Computed values

compound	symmetry	system	experiment	theory	remark	result
Sr<sub>4</sub>Nb<sub>3</sub>O<sub>10</sub>	No. 139	-	-	HSE06	-	mean density of states in a window of roughly ±0.4 eV centred on E<sub>F</sub> 0.197 states/eV per atom
PdSn<sub>4</sub>	No. 12	platinum replacing palladium (Pt<sub>Pd</sub>), substituted fraction x = 1/6	-	r²SCAN	-	mean density of states in a window of roughly ±0.4 eV centred on E<sub>F</sub> 0.422 states/eV per atom
TaAg<sub>5</sub>Pt<sub>3</sub>	No. 44	-	-	PBEsol	-	mean density of states in a window of roughly ±0.4 eV centred on E<sub>F</sub> 0.478 states/eV per atom
ordered Ag<sub>2</sub>Te<sub>0.5</sub>Se<sub>2.5</sub>	No. 87	-	-	PBEsol	-	mean density of states in a window of roughly ±0.4 eV centred on E<sub>F</sub> 0.444 states/eV per atom
TaNi<sub>9</sub>Si<sub>2</sub>	No. 123	neutral nickel vacancy (V<sub>Ni</sub>) (site 2 of 4), calculated in a cell of 48 atoms	-	r²SCAN	-	mean density of states in a window of roughly ±0.4 eV centred on E<sub>F</sub> 0.442 states/eV per atom
ZrTiMoCu	No. 216	neutral copper-on-zirconium antisite defect (Cu<sub>Zr</sub>), calculated in a cell of 32 atoms	-	PBEsol	-	mean density of states in a window of roughly ±0.4 eV centred on E<sub>F</sub> 0.788 states/eV per atom
HfPdNiAl	No. 164	-	-	HSE06	-	mean density of states in a window of roughly ±0.4 eV centred on E<sub>F</sub> 0.402 states/eV per atom
Ca<sub>2</sub>RuPt<sub>3</sub>Si<sub>4</sub>	No. 115	neutral ruthenium-on-platinum antisite defect (Ru<sub>Pt</sub>) (5-fold site), calculated in a cell of 30 atoms	-	HSE06	-	mean density of states in a window of roughly ±0.4 eV centred on E<sub>F</sub> 0.335 states/eV per atom
NiAs-type PtSn	P63/mmc	Ti substituting for Pt, 1 in 16	-	LDA	-	mean density of states in a window of roughly ±0.4 eV centred on E<sub>F</sub> 0.438 states/eV per atom
HfFe<sub>5</sub>	No. 216	neutral hafnium-on-iron antisite defect (Hf<sub>Fe</sub>) (16-fold site), calculated in a cell of 24 atoms	-	PBEsol	-	mean density of states in a window of roughly ±0.4 eV centred on E<sub>F</sub> 0.968 states/eV per atom; spin polarisation of the electronic states near the Fermi level -23.68 %; total magnetization of the cell 35 μB; largest local magnetic moment (spin contribution) 2.768 μB
Ir2CoNi	I4/mmm	Zn substituting for Co, 20% Zn	-	HSE06	-	mean density of states in a window of roughly ±0.4 eV centred on E<sub>F</sub> 0.476 states/eV per atom; spin polarisation of the electronic states near the Fermi level -19.97 %; largest local magnetic moment (spin contribution) 2.347 μB
CoAl<sub>6</sub>Ge<sub>2</sub>	No. 157	-	-	LDA	-	mean density of states in a window of roughly ±0.4 eV centred on E<sub>F</sub> 0.295 states/eV per atom
WN	P63mc	In substituting for W (site 2 of 2), 1 in 16	-	r²SCAN	-	mean density of states in a window of roughly ±0.4 eV centred on E<sub>F</sub> 0.379 states/eV per atom
Ta6VRu	I4/mmm	Mo substituting for V, 1 in 4	-	HSE06	-	mean density of states in a window of roughly ±0.4 eV centred on E<sub>F</sub> 0.710 states/eV per atom
Mg<sub>2</sub>Zr<sub>2</sub>PdPt<sub>3</sub>	No. 44	-	-	PBEsol	-	mean density of states in a window of roughly ±0.4 eV centred on E<sub>F</sub> 0.562 states/eV per atom; ΔE<sub>mix</sub> vs. P63/mmc MgZrPd<sub>2</sub> and P63/mmc MgZrPt<sub>2</sub> -10.11 meV/atom
Fe<sub>2</sub>Pd<sub>2</sub>Ni<sub>5</sub>	No. 12	-	-	r2SCAN+rVV10	-	mean density of states in a window of roughly ±0.4 eV centred on E<sub>F</sub> 0.729 states/eV per atom; spin polarisation of the electronic states near the Fermi level -63.95 %; largest local magnetic moment (spin contribution) 3.221 μB
YAu<sub>4</sub>Sn	No. 123	neutral tin vacancy (V<sub>Sn</sub>), calculated in a cell of 24 atoms	-	r2SCAN+SOC	-	mean density of states in a window of roughly ±0.4 eV centred on E<sub>F</sub> 0.372 states/eV per atom
VZn<sub>3</sub>Ga<sub>3</sub>	No. 166	nickel replacing zinc (Ni<sub>Zn</sub>), substituted fraction x = 1/12	-	HSE06	-	mean density of states in a window of roughly ±0.4 eV centred on E<sub>F</sub> 0.201 states/eV per atom
YScPt<sub>2</sub>	No. 123	-	-	LDA	-	mean density of states in a window of roughly ±0.4 eV centred on E<sub>F</sub> 0.606 states/eV per atom
Ta<sub>3</sub>Nb<sub>2</sub>Mo<sub>2</sub>P<sub>7</sub>	No. 156	neutral molybdenum vacancy (V<sub>Mo</sub>) (site 1 of 2), calculated in a cell of 42 atoms	-	vdW-DF3-opt1	-	mean density of states in a window of roughly ±0.4 eV centred on E<sub>F</sub> 0.374 states/eV per atom
ZrCu<sub>2</sub>Ga	No. 225	silicon replacing gallium (Si<sub>Ga</sub>), substituted fraction x = 1/8	-	BEEF-vdW	-	mean density of states in a window of roughly ±0.4 eV centred on E<sub>F</sub> 0.326 states/eV per atom
Y<sub>3</sub>ZnGa<sub>3</sub>Ge<sub>2</sub>	No. 157	neutral germanium vacancy (V<sub>Ge</sub>), calculated in a cell of 27 atoms	-	r²SCAN	-	mean density of states in a window of roughly ±0.4 eV centred on E<sub>F</sub> 0.399 states/eV per atom
PtAg<sub>8</sub>	No. 139	-	-	r²SCAN	-	mean density of states in a window of roughly ±0.4 eV centred on E<sub>F</sub> 0.248 states/eV per atom
LaMn<sub>2</sub>BSi<sub>2</sub>	No. 123	-	-	r²SCAN	doubtful	mean density of states in a window of roughly ±0.4 eV centred on E<sub>F</sub> 0.417 states/eV per atom; spin polarisation of the electronic states near the Fermi level 7.23 %
Ta3WC3	R3m	neutral Ta vacancy (site 2 of 3), 28-atom cell	-	HISS	-	mean density of states in a window of roughly ±0.4 eV centred on E<sub>F</sub> 0.259 states/eV per atom
TaMo<sub>3</sub>Se<sub>2</sub>S<sub>4</sub>Te<sub>2</sub>	No. 8	-	-	HISS	-	mean density of states in a window of roughly ±0.4 eV centred on E<sub>F</sub> 0.204 states/eV per atom
Ti<sub>2</sub>In<sub>5</sub>	No. 127	hafnium replacing titanium (Hf<sub>Ti</sub>), substituted fraction x = 1/8	-	HSE03	-	mean density of states in a window of roughly ±0.4 eV centred on E<sub>F</sub> 0.532 states/eV per atom
diiron boride (Fe<sub>2</sub>B)	No. 140	-	ordered moment 1.9 μB (tetragonal CuAl2-type, for Fe)	PBEsol	-	mean density of states in a window of roughly ±0.4 eV centred on E<sub>F</sub> 0.874 states/eV per atom; spin polarisation of the electronic states near the Fermi level -4.79 %; largest local magnetic moment (spin contribution) 1.694 μB
titanium monosulfide (TiS)	No. 194	lithium replacing titanium (Li<sub>Ti</sub>), substituted fraction x = 1/18	-	HSE06	-	mean density of states in a window of roughly ±0.4 eV centred on E<sub>F</sub> 0.475 states/eV per atom
Ru2PtNiAl4	R-3m	neutral H interstitial, 32-atom cell	-	SG4	-	mean density of states in a window of roughly ±0.4 eV centred on E<sub>F</sub> 0.386 states/eV per atom
Mg<sub>4</sub>La<sub>2</sub>IrCu	No. 38	neutral magnesium vacancy (V<sub>Mg</sub>) (next to 2 Cu, 1 Ir, 5 La and 4 Mg), calculated in a cell of 24 atoms	-	r2SCAN+SOC	-	mean density of states in a window of roughly ±0.4 eV centred on E<sub>F</sub> 0.607 states/eV per atom
YGaGe	No. 156	neutral gallium-on-germanium antisite defect (Ga<sub>Ge</sub>), calculated in a cell of 24 atoms	-	LAK	-	mean density of states in a window of roughly ±0.4 eV centred on E<sub>F</sub> 0.183 states/eV per atom